Simulation summary

triclinic BaNa$_{2}$GeSSe$_{3}$ in P1, No. 1 by PBEsol -> hole mass (harmonic mean over directions) 1.022 m_e, energy relative to the Cm order -4.192 meV/atom
L1₂-ordered Pt$_{3}$Ag, -1% uniaxial deformation along [110] by PBEsol -> volume 15.3 Å³/atom; vs measured: unstrained Pt3Ag (Pm-3m): volume = 14.83 Å³/atom (diffraction)
Cs2Sr2AsSb in P4mm by PBEsol -> hole mass (harmonic mean over directions) 1.009 m_e
hexagonal MgSnSeTe in P6$_{3}$mc, No. 186 by HSE06 (remark: doubtful: it includes the strain energy of another functional's geometry) -> formation energy -0.71 eV/atom
tetragonal Sr$_{2}$GaO$_{3}$Br in P4/nmm, No. 129, P = 9 GPa by r2SCAN -> hole mass (harmonic mean over directions) 1.460 m_e
tetragonal YLuSb in P4/nmm, No. 129, in the unit cell of YScSb by r2SCAN+rVV10 -> density of states within about 0.2 eV of the Fermi level 0.661 states/eV per atom
Rb2MgCaF6 in Fm-3m by PBEsol (remark: without LO-TO splitting) -> highest zone-center phonon frequency 470 cm-1
PbSn2ZnS4 in Pmm2 by LDA -> volume 22.3 Å³/atom
trigonal NbTi$_{2}$SSe$_{5}$ in P3m1, No. 156, +3% biaxial strain parallel to (0001), zero out-of-plane strain by vdW-DF (remark: doubtful) -> density of states within about 0.2 eV of the Fermi level 0.460 states/eV per atom
tetragonal ScAuIn$_{5}$ in P4/mmm, No. 123, -2% uniaxial deformation along [001] by HLE17 -> density of states within about 0.2 eV of the Fermi level 0.486 states/eV per atom
ZrTi3N4 in Cmmm by MACE-MPA-0 (machine-learned potential) -> formation energy -1.72 eV/atom
monoclinic AuBiTe in C2/c, No. 15, +0.8% equibiaxial strain in (001) by HSE06 -> volume 29.9 Å³/atom
orthorhombic Mg$_{3}$NbIr$_{4}$ in Cmmm, No. 65 by HSE06 -> computed band gap 0.00 eV
tetragonal CoNi$_{12}$Cu$_{3}$ in P4/mmm, No. 123 by r2SCAN -> volume 10.7 Å³/atom
tetragonal ordered Al$_{0.8}$Ga$_{0.2}$N in I$\bar{4}$m2, No. 119 by PBEsol -> shear modulus (Hill average) 116.2 GPa, Young's modulus (Hill average) 291.9 GPa, elastic constant C11 395.1 GPa, elastic constant C12 47.34 GPa, elastic constant C13 157.1 GPa
L10 NiFe in P4/mmm, +3.38% shear strain between [100] and [001] by PET-OMat-S (machine-learned potential) -> energy relative to the unstrained cell 4.866 meV/atom, shear stress 4.122 GPa